Simulation summary

Task: estimate the HISS result for Ga1 Pb1 Pt10 in Pmmm.
Answer: mean atomic volume 15 A^3/atom

Task: estimate the MACE-MPA-0 (machine-learned potential) result for Ba1 Bi2 Zn2 in I4/mmm (+1.5% [110] uniaxial strain).
Answer: mean atomic volume 29 A^3/atom

Q: What does rev-vdW-DF2 give for Mo1 Se2 Te2 Ti1 in P3m1?
A: The mean atomic volume is 24 A^3/atom.

Task: estimate the DFT-HSE06 result for Cd2 La1 Pt1 in Cmcm.
Answer: mean atomic volume 23 A^3/atom

Task: estimate the DFT-PBEsol result for YTaO4 in P-4m2.
Answer: mean atomic volume 11 A^3/atom
As measured, YTaO4 (P2/c) has a volume of 12.25 Å³/atom (diffraction).

Q: What does DFT-r2SCAN give for Ag2 Co1 Si1 Te4 in I$\bar{4}$2m ((001) in-plane biaxial strain of +1.6%)?
A: The mean atomic volume is 30 A^3/atom.

Q: What does rVV10 give for Fe3SnTe2 in P63/mmc?
A: The mean atomic volume is 22 A^3/atom.

Q: What does DFT-PBEsol give for Ta2B in I4/mcm?
A: The mean atomic volume is 13 A^3/atom.
Experiment gives it a volume of 13.56 Å³/atom (diffraction).

Task: estimate the DFT-PBEsol result for TaTi3V6W2 in R-3m (R-3m order with 12% unlike pairs).
Answer: mean atomic volume 15 A^3/atom

Q: What does DFT-PBEsol give for La3 N2 Sn1 in I4/mmm (external pressure of 2 GPa)?
A: The mean atomic volume is 23 A^3/atom.

Q: What does rVV10 give for F30 O6 W7 in R$\bar{3}$?
A: The mean atomic volume is 14 A^3/atom.

Task: estimate the DFT-HSE06 result for double perovskite NaLa$_{2}$TaO$_{6}$.
Answer: mean atomic volume 14 A^3/atom

Task: estimate the MACE-MPA-0 (machine-learned potential) result for Cu4 Sc1 Y1 Zr6 in I4mm.
Answer: mean atomic volume 20 A^3/atom

Q: What does rev-vdW-DF2 give for ReWSe4 in P-3m1 (at 6 GPa)?
A: The mean atomic volume is 19 A^3/atom.

Task: estimate the DFT-r2SCAN result for C1 Hf1 Nb1 S1 in P6$_{3}$mc.
Answer: mean atomic volume 14 A^3/atom

Q: What does DFT-HSE06 give for CuAl2S3I in Cm (+3% uniaxial strain along [100])?
A: The mean atomic volume is 23 A^3/atom.

Task: estimate the r2SCAN+D3(BJ) result for Hf1 Nb1 Pt1 S6 in P3m1 (+2% [11$\bar{2}$0] uniaxial strain).
Answer: mean atomic volume 20 A^3/atom

Task: estimate the DFT-r2SCAN result for La2CuIrAs2O2 in P-4m2 (-3% biaxial strain in the (001) plane).
Answer: mean atomic volume 18 A^3/atom

Q: What does rev-vdW-DF2 give for TiMoSe4 in P2/m?
A: The mean atomic volume is 21 A^3/atom.

Q: What does DFT-HSE06 give for Sc1 Te1 in P6$_{3}$/mmc?
A: The mean atomic volume is 25 A^3/atom.
As measured, it has a volume of 24.71 Å³/atom (293 K, diffraction).

Q: What does DFT-r2SCAN give for alpha-PbO$_{2}$ in Pbcn (-1.6% [100] uniaxial strain)?
A: The mean atomic volume is 14 A^3/atom.
Experimentally, unstrained PbO2 (Pbcn) has a volume of 13.49 Å³/atom (diffraction).

Task: estimate the DFT-HSE06 result for Ag1 Cl2 F4 Fr1 Sn1 in C2 ((001) in-plane biaxial strain of +1.6%).
Answer: mean atomic volume 27 A^3/atom

Q: What does PET-OMat-S (machine-learned potential) give for Fe1 Ni3 Pt3 in R3m?
A: The mean atomic volume is 13 A^3/atom.

Q: What does PET-OMat-S (machine-learned potential) give for Co2B in I4/mcm?
A: The mean atomic volume is 9 A^3/atom.
In experiments on Co2B (I4/mcm), the volume is 8.85 Å³/atom (diffraction).

Task: estimate the PET-MAD-S 1.6 (machine-learned potential) result for Ga4 Ir1 Pt1 Sr2 in Amm2 ((001) in-plane biaxial strain of -1.5%).
Answer: mean atomic volume 21 A^3/atom

Task: estimate the DFT-PBEsol result for Fe2 Pd1 Pt6 in C2/m.
Answer: mean atomic volume 14 A^3/atom

Task: estimate the GFN1-xTB (tight binding) result for ordered Ga$_{0.6}$Al$_{0.4}$As in I$\bar{4}$m2 (-1.5% [100] uniaxial strain).
Answer: mean atomic volume 23 A^3/atom

Task: estimate the DFT-PBEsol result for Ag5 Sn2 in P$\bar{1}$ ((010) in-plane biaxial strain of +1.6%).
Answer: mean atomic volume 19 A^3/atom

Task: estimate the PET-MAD-S 1.6 (machine-learned potential) result for Ca1 O4 Ti2 in Cmcm ((001) in-plane biaxial strain of +1%).
Answer: mean atomic volume 11 A^3/atom
Measurements on unstrained Ca1 O4 Ti2 (Cmcm) find a volume of 10.87 Å³/atom (diffraction).

Task: estimate the DFT-PBEsol result for Ti6PdIn in Pm-3 (at 1.5 GPa).
Answer: mean atomic volume 16 A^3/atom

Q: What does DFT (LDA) give for F8 Mg2 Ni1 Sr1 in P2/m (ferromagnetic alignment)?
A: The mean atomic volume is 12 A^3/atom.

Q: What does DFT-r2SCAN give for La4 Ni3 O10 Pt1 in P$\bar{1}$ ((001) in-plane biaxial strain of -2%)?
A: The mean atomic volume is 13 A^3/atom.